First-principles data

When ZrTa2C3 [C2/c, monoclinic] is calculated with r2SCAN, the lattice constant a is 5.562 Å, the lattice constant b is 9.624 Å and the lattice constant c is 5.550 Å.

When Sn substituting for In (site 3 of 4) in LaY2In9 [P4/mmm] (1 in 18) is calculated with r2SCAN, the lattice constant a is 4.659 Å, the lattice constant c is 14.09 Å, the mean distance from the doped site to its 12 nearest neighbours is 3.294 Å and the change in volume per atom is 0.447 %.

We ran PBEsol on Nb2CoNi3 [P6_3/mmc, hexagonal] and found that its lattice constant a is 4.718 Å, its lattice constant c is 7.753 Å, its density is 9.351 g/cm³, its mean distance to the nearest neighbour is 2.484 Å and its shortest distance between two atoms is 2.344 Å.

When Cu substituting for Co (next to 8 Co, 2 Ta and 2 Ti) in Ti2TaCo7Pt2 [P2/m] (1 in 14) is calculated with r2SCAN, the lattice constant a is 5.274 Å, the lattice constant b is 3.612 Å, the lattice constant c is 8.304 Å, the mean distance from the doped site to its 12 nearest neighbours is 2.576 Å and the change in volume per atom is 2.568 %.

We ran r2SCAN on rock-salt LaSb [Fm-3m] and found that its lattice constant a is 6.563 Å. As measured, it has a = 6.488 Å (NaCl type).

When Cl substituting for F (site 1 of 3) in NiBiF5 [C2/c] (1 in 20) is calculated with HSE06 (remark: not the ground state), the lattice constant a is 9.214 Å, the lattice constant b is 6.681 Å, the lattice constant c is 8.009 Å, the mean distance from the doped site to its 2 nearest neighbours is 2.346 Å and the change in volume per atom is 3.476 %.

When Zr substituting for Nb (4-fold site) in Nb3S [C2] (1 in 24) is calculated with r2SCAN, the lattice constant a is 11.46 Å, the lattice constant b is 10.37 Å, the lattice constant c is 4.885 Å, the mean distance from the doped site to its 4 nearest neighbours is 2.619 Å and the change in volume per atom is 0.752 %.

We ran PBEsol on gallium-site cadmium (Cd_Ga) in UGa3 [Pm-3m, cubic] (site fraction 1/24) and found that its lattice constant a is 4.214 Å, its mean distance from the doped site to its 12 nearest neighbours is 3.011 Å and its change in volume per atom is 1.121 %.

When HP3-silicon disulfide is calculated with HSE06, the lattice constant a is 5.577 Å and the lattice constant c is 8.663 Å. In the lab, SiS2 (I-42d) shows a = 5.42, c = 8.718 Å (diffraction).

When aluminum-site germanium (Ge_Al) in SrAl2Te4 [Cccm, orthorhombic] (site fraction 1/8) is calculated with r2SCAN, the lattice constant a is 6.782 Å, the lattice constant b is 11.86 Å, the lattice constant c is 11.88 Å, the mean distance from the doped site to its 4 nearest neighbours is 2.733 Å and the change in volume per atom is 0.225 %.

When Y6In2NO [Fm-3m] is calculated with r2SCAN, the lattice constant a is 9.579 Å.

When oxygen-site nitrogen (N_O) in Sr2ScRuO6 [R-3, rhombohedral] (site fraction 1/18) is calculated with r2SCAN (remark: not the ground state), the lattice constant a is 5.659 Å, the lattice constant c is 13.85 Å, the mean distance from the doped site to its 2 nearest neighbours is 1.993 Å and the change in volume per atom is 0.472 %.